First-principles data

[r2SCAN meta-GGA] Mn3PtN [P-4m2]: lattice constant a = 3.997 Å, lattice constant c = 3.925 Å, density = 9.900 g/cm³, mean distance to the nearest neighbour = 2.138 Å
[GGA-PBE] Y2VB2 [P42/mnm]: lattice constant a = 5.963 Å, lattice constant c = 10.12 Å
[GGA-PBEsol] GeBi2Te4, sheet: lattice constant a = 4.255 Å, mean distance to the nearest neighbour = 2.998 Å, height between the outermost atoms = 11.11 Å, shortest distance from Ge to its first shell of neighbours = 2.814 Å, longest distance from Ge to its first shell of neighbours = 2.814 Å
[GGA-PBEsol] ZrTe2, sheet: lattice constant a = 3.883 Å, mean distance to the nearest neighbour = 2.881 Å, height between the outermost atoms = 3.619 Å
[PBE+U] quadruple perovskite BiCu3Mn4O12: lattice constant a = 7.468 Å
[GGA-PBEsol] Mg2ZnO3 [Pmmm], at 6 GPa: lattice constant a = 2.963 Å, lattice constant b = 4.183 Å, lattice constant c = 8.879 Å, density = 4.888 g/cm³, mean distance to the nearest neighbour = 2.085 Å, shortest distance from O to its first shell of neighbours = 2.065 Å
[GGA-PBE] lithium hexafluoromanganate(IV) [No. 163], +4.5% uniaxial strain along [0001]: lattice constant a = 4.967 Å, lattice constant c = 9.422 Å, density = 3.016 g/cm³, mean distance to the nearest neighbour = 1.895 Å, shortest distance from Mn to its first shell of neighbours = 1.837 Å, longest distance from Mn to its first shell of neighbours = 1.837 Å
[GGA-PBEsol] BaFe2As2 [I4/mmm], at 20 GPa: lattice constant a = 3.815 Å, lattice constant c = 10.92 Å, density = 8.337 g/cm³, mean distance to the nearest neighbour = 2.409 Å
[GGA-PBE] Al2LaLuO6 [No. 121], at 3 GPa: lattice constant a = 5.256 Å, lattice constant c = 7.519 Å, density = 7.415 g/cm³, mean distance to the nearest neighbour = 1.990 Å, shortest distance from La to its first shell of neighbours = 2.475 Å, longest distance from La to its first shell of neighbours = 2.870 Å
[PBE+D3(BJ)] AlSe4Ta [No. 187], at 1 GPa: lattice constant a = 3.455 Å, lattice constant c = 23.65 Å, density = 7.115 g/cm³, mean distance to the nearest neighbour = 2.567 Å, shortest distance from Ta to its first shell of neighbours = 2.597 Å, longest distance from Ta to its first shell of neighbours = 2.603 Å
[GGA-PBEsol] orthorhombic niobium oxyphosphate: lattice constant a = 11.35 Å, lattice constant b = 5.378 Å, lattice constant c = 6.732 Å, density = 3.295 g/cm³, mean distance to the nearest neighbour = 1.637 Å, shortest distance from Nb to another atom = 1.894 Å; vs expt.: a = 11.304, b = 5.316, c = 6.64 Å (diffraction, on the paper's own axes)
[GGA-PBEsol] AgGaOS [No. 156], at 7.5 GPa: lattice constant a = 3.220 Å, lattice constant c = 6.705 Å, density = 6.223 g/cm³, mean distance to the nearest neighbour = 2.092 Å, shortest distance from Ag to its first shell of neighbours = 2.262 Å, longest distance from Ag to its first shell of neighbours = 2.478 Å